First-principles data

[optB86b-vdW] InSc₅ (P6̄2m, No. 189): computed band gap = 0.00 eV
[HSE06 hybrid DFT] CaSrO₂ (I4₁/amd, No. 141): computed band gap = 5.02 eV
[GGA-PBEsol] m-NbLaO₄, -1.2% biaxial strain in the (001) plane: computed band gap = 3.57 eV; vs measured: unstrained NbLaO4 (monoclinic fergusonite, C2/c): band gap 4.35 eV (powder, UV-vis diffuse reflectance)
[r2SCAN meta-GGA] In2GeS (I-42d): computed band gap = 0.34 eV